C6H6BrNO (P21/c): theory against experiment

Volume
- calculated, r2SCAN+rVV10: 10.25 Å³/atom
- experiment: 10.96 Å³/atom (294 K, diffraction)